[rVV10] ZrTe3 [#11]: volume = 30.6 Å³ per atom [experiment: volume = 28.95 Å³/atom (293 K, diffraction)]
[DFT (LDA)] Ta2ScSr3O9 [#164], neutral Sc_Sr (site 2 of 2), 30-atom cell: density of states within about 0.4 eV of the Fermi level = 0.186 states/eV per atom
[OFR2] GaZr4B [#124]: density of states within about 0.4 eV of the Fermi level = 1.076 states/eV per atom
[DFT-PBEsol] SnTi2N [#160] (remark: without LO-TO splitting): top optical phonon = 565 cm⁻¹
[rev-vdW-DF2] AlSrSiH, thin film exposing the (11-20) face, about 8 Å thick, with Cl for the outermost H: calculated band gap = 0.73 eV
[MS0] Al2InSe3 [#12] (remark: doubtful): mean electron mass = 0.36 electron masses
[DFT-HSE06] Cu3Ge [#221]: density of states within about 0.2 eV of the Fermi level = 0.244 states/eV per atom, mean Fermi velocity = 12.60 10⁵ m/s
[DFT-PBEsol] TiSi6C7 [#44] (remark: doubtful): mean electronic relative permittivity = 8.895, long-wavelength refractive index (mean over directions) = 2.982
[GW (G₀W₀@PBEsol)] ordered CuAlSe1.5Te0.5 [#5], Ag_Cu, 25% Ag: calculated widest gap near the Fermi level = 1.718 eV, calculated gap between filled and empty levels = 1.718 eV
[r2SCAN+rVV10] Sc2N [R-3m], neutral N vacancy (site 1 of 2), 24-atom cell: density of states within about 0.4 eV of the Fermi level = 0.859 states/eV per atom
[DFT (LDA)] VMoS3Te [#187], neutral v_S (site 3 of 3), 36-atom cell: density of states within about 0.4 eV of the Fermi level = 0.474 states/eV per atom, spin polarisation near the Fermi level = 2.04 %, net spin moment of the cell = 2.662 μB, largest spin moment on one atom = 0.512 μB
[HSE12] Mg6YLa [#123]: volume = 25.4 Å³ per atom
[PBEsol+DMFT] Ga2Fe2S5 [#194], nanosheet, 2 layers (remark: not the ground state): largest lasting moment of a d shell in the paramagnet = 3.285 μB, largest instantaneous moment of a d shell = 3.369 μB
[DFT-HSE06] Ge11Si [#5], In_Si, 1 in 4: calculated widest gap near the Fermi level = 0.581 eV, calculated gap between filled and empty levels = 0.000 eV
[SevenNet-0 (machine-learned potential)] Zn2CaRb2Se4 [#12]: shear modulus (Hill average) = 10.77 GPa, Young's modulus (Hill average) = 27.73 GPa, Poisson's ratio (Hill average) = 0.287, longitudinal speed of sound in a polycrystal = 2.942 km/s, transverse speed of sound in a polycrystal = 1.608 km/s, elastic Debye temperature = 173.5 K
[HSEsol] AlAu2Ca(11-20) surface [#166], 8.9 Å film: work function = 4.06 eV
[DFT-r2SCAN] Sc2AsTe [P63/mmc], (11-20) surface, 3.9 Å film: mean distance to the nearest neighbour = 2.670 Å, distance between the film's outermost nuclei = 3.067 Å, shortest distance between two atoms = 2.600 Å
[MS1] Ni4ScMg [#216], neutral V_Ni, 24-atom cell: density of states within about 0.4 eV of the Fermi level = 0.807 states/eV per atom
[optPBE-vdW] Pt2Sc2Mg [#127], neutral Pt_i, 30-atom cell, from the pure elements (remark: doubtful: it includes the strain energy of another functional's geometry): defect formation energy = 0.01 eV
[r2SCAN+SOC] ordered In0.8Ga0.2As0.8Sb0.2 [#8], neutral V_As (site 1 of 4), 30-atom cell, from the pure elements (remark: doubtful: it includes the strain energy of another functional's geometry): defect formation energy = 2.79 eV
[PBEsol+D3(BJ)] Al2MgSe4 [#82], neutral Al_i, 35-atom cell: net spin moment of the cell = 0.926 μB, largest spin moment on one atom = 0.115 μB
[MACE-MPA-0 (machine-learned potential)] In3Ga2As5 [C2], (100) surface, 14.0 Å film: surface energy = 0.74 J/m²
[DFT-PBEsol] Pb3Mn4Sc4Si [#107]: energy of formation = -0.18 eV per atom
[PBEsol+DMFT] TiMn2S4(110) surface [#12], 9.4 Å film: largest lasting moment of a d shell in the paramagnet = 3.816 μB, largest instantaneous moment of a d shell = 3.951 μB
[DFT-r2SCAN] chalcopyrite GaCuS2 [#122], Zr_Cu, 1 in 8 (remark: doubtful: the moment doesn't fit the electron count, so bands are partly filled on this k-mesh): net spin moment of the cell = 1.667 μB, largest spin moment on one atom = 0.865 μB
[DFT-HSE06] cinnabar CdTe [#152]: calculated widest gap near the Fermi level = 0.916 eV, calculated gap between filled and empty levels = 0.916 eV [experiment: CdTe (zinc blende, F-43m): band gap = 1.5 eV]
[DFT (LDA)] ordered Ti2CS0.5Se0.5(11-20) surface [#187], 6.4 Å film: calculated band gap = 0.00 eV
[PET-MAD-S 1.6 (machine-learned potential)] Ba2MgAu4Si3 [P-4m2], neutral N interstitial, 40-atom cell, from the pure elements: defect formation energy = -0.32 eV
[PET-OMat-S (machine-learned potential)] RhCoV3Nb3 [#146]: volume = 15.0 Å³ per atom
[DFT-HSE06] AlBa3N3 [#176], Sn_Al, 1 in 6: calculated widest gap near the Fermi level = 0.896 eV, calculated gap between filled and empty levels = 0.000 eV
[DFT-r2SCAN] Ga2V2Nb [#127], neutral Nb_V, 30-atom cell: mean outward shift of the defect site's first shell of neighbours = 0.060 Å, largest shift of a host atom = 0.092 Å
[DFT-PBEsol] CuUSb2(100) surface [#129], 12.9 Å film: density of states within about 0.2 eV of the Fermi level = 1.960 states/eV per atom, spin polarisation near the Fermi level = 80.86 %, largest spin moment on one atom = 2.194 μB